| Crystal | Symmetry | System | Method | Result | experimental value |
|---|---|---|---|---|---|
| ZnCdGa4O8 | C2/m | - | evGW0@r2SCAN | calculated smallest direct gap 2.993 eV | - |
| RbAgHfF6 | P312 | - | HSE | calculated smallest direct gap 5.421 eV; shear modulus (Hill average) 7.38 GPa; Young's modulus (Hill average) 19.64 GPa; elastic constant C11 39.13 GPa; elastic constant C12 25.65 GPa; elastic constant C13 12.46 GPa | - |
| Al2CTe | I-42d | - | optB88-vdW | calculated smallest direct gap 0.851 eV | - |
| orthorhombic tridymite (silica) | C2221 | +0.8% uniaxial strain along [100] | AM05 | calculated smallest direct gap 5.769 eV | unstrained SiO2 (P42/mnm): optical gap = 8.75 eV (single crystal, 290 K, optical absorption threshold) |
| Al2SnSe | I-42d | +2% biaxial strain in the (110) plane | GW (G₀W₀@HSE06) | calculated smallest direct gap 1.722 eV | - |
| SnSi4C5 | I-4m2 | - | MS2 | calculated smallest direct gap 1.481 eV | - |
| Ag2TlPO4 | I-42m | - | AM05 | calculated smallest direct gap 1.895 eV | - |
| scandium(III) sulfide | R-3c | +0.8% biaxial strain in the (11-20) plane | RS-DDH | calculated smallest direct gap 2.772 eV | unstrained Sc2S3 (Fddd): band gap = 2.8 eV |
| MgZnSe2 | P3m1 | - | DD-RSH-CAM | calculated smallest direct gap 3.305 eV | - |
| MgSnO2 | I4mm | +0.5% biaxial strain in the (100) plane | HSE06+D3 | calculated smallest direct gap 3.115 eV | - |
| GaBr2I | P63/mmc | - | DD-RSH-CAM+SOC | calculated smallest direct gap 2.596 eV | - |
| Ca4Po3Te | Pm-3m | - | r²SCAN | calculated smallest direct gap 1.838 eV | - |
| strontium gallate | P21/m | - | WC | calculated smallest direct gap 3.283 eV | - |
| MgZn7S4Se4 | P3m1 | - | HSE | calculated smallest direct gap 2.608 eV | - |
| CdLa2SiO6 | R-3 | - | HSE | calculated smallest direct gap 5.840 eV | - |
| NS2O | P-1 | at 4 GPa | rVV10 | calculated smallest direct gap 1.920 eV | - |